According to DFT-PBE, NbWSSe3 (P3m1) (-2% biaxial strain parallel to (0001)) has a mean density of states in a window of roughly ±0.2 eV centred on E_F of 0.495 states/eV per atom.
According to DFT-PBEsol, Ni8CO (P4/mmm) (+3% uniaxial strain along [001]) has a mean density of states in a window of roughly ±0.2 eV centred on E_F of 1.371 states/eV per atom, a spin polarization P close to the Fermi level of -44.17 %, a largest local magnetic moment (spin contribution) of 0.659 Bohr magnetons, an E_strain of 8.146 meV atom⁻¹ and a uniaxial tensile stress (negative in compression) of 8.150 GPa.
According to DFT-PBE, Sn2CSi (R3m) has a mean density of states in a window of roughly ±0.2 eV centred on E_F of 0.206 states/eV per atom and a mean Fermi velocity ⟨v_F⟩ of 3.783 10⁵ m/s.
At the DFT (LDA) level, TaNb2N3 (P-6m2) (remark: doubtful) shows a mean density of states in a window of roughly ±0.2 eV centred on E_F of 0.092 states/eV per atom.
At the AM05 level, MoN (P63/mmc) (+3% biaxial strain in the (0001) plane) shows a mean density of states in a window of roughly ±0.2 eV centred on E_F of 0.432 states/eV per atom.
According to rev-vdW-DF2, Mn3NiN (P4/mmm) has a mean density of states in a window of roughly ±0.2 eV centred on E_F of 0.903 states/eV per atom, a spin polarization P close to the Fermi level of 52.80 % and a largest local magnetic moment (spin contribution) of 3.189 Bohr magnetons.
According to r²SCAN+rVV10, Ta2NbSe2Te4 (Cm) (+1.5% strain applied along the [001] axis) has a mean density of states in a window of roughly ±0.2 eV centred on E_F of 0.309 states/eV per atom.
According to revPBE, TiWGe (P-62m) (+0.5% biaxial strain in the (11-20) plane) has a mean density of states in a window of roughly ±0.2 eV centred on E_F of 0.864 states/eV per atom.
According to DFT-PBEsol, ScTaMo4 (F-43m) has a mean density of states in a window of roughly ±0.2 eV centred on E_F of 0.509 states/eV per atom.
According to revTPSS, rutile-type IrO2 (-4.5% uniaxial deformation along [001], cell otherwise fixed) has a mean density of states in a window of roughly ±0.2 eV centred on E_F of 0.444 states/eV per atom.
According to revTPSS, Nb (Im-3m) (pressurized to 12 GPa) has a mean density of states in a window of roughly ±0.2 eV centred on E_F of 1.407 states/eV per atom, a mean Fermi velocity ⟨v_F⟩ of 5.996 10⁵ m/s, an orientationally averaged unscreened plasma frequency of 9.842 eV and an orientationally averaged ρλ figure of merit of 3.702 10⁻¹⁶ Ω m². Experimentally, Nb (Im-3m) at ambient pressure has a plasma energy of 7.21 eV (from infrared Drude fit, optical) and a product of resistivity and mean free path of 3.7 10⁻¹⁶ Ω m² (the empirical constant of Goodman and Kuhn).
According to DFT-PBE, a sheet of Sn2SSe2Te has a mean density of states in a window of roughly ±0.2 eV centred on E_F of 0.238 states/eV per atom.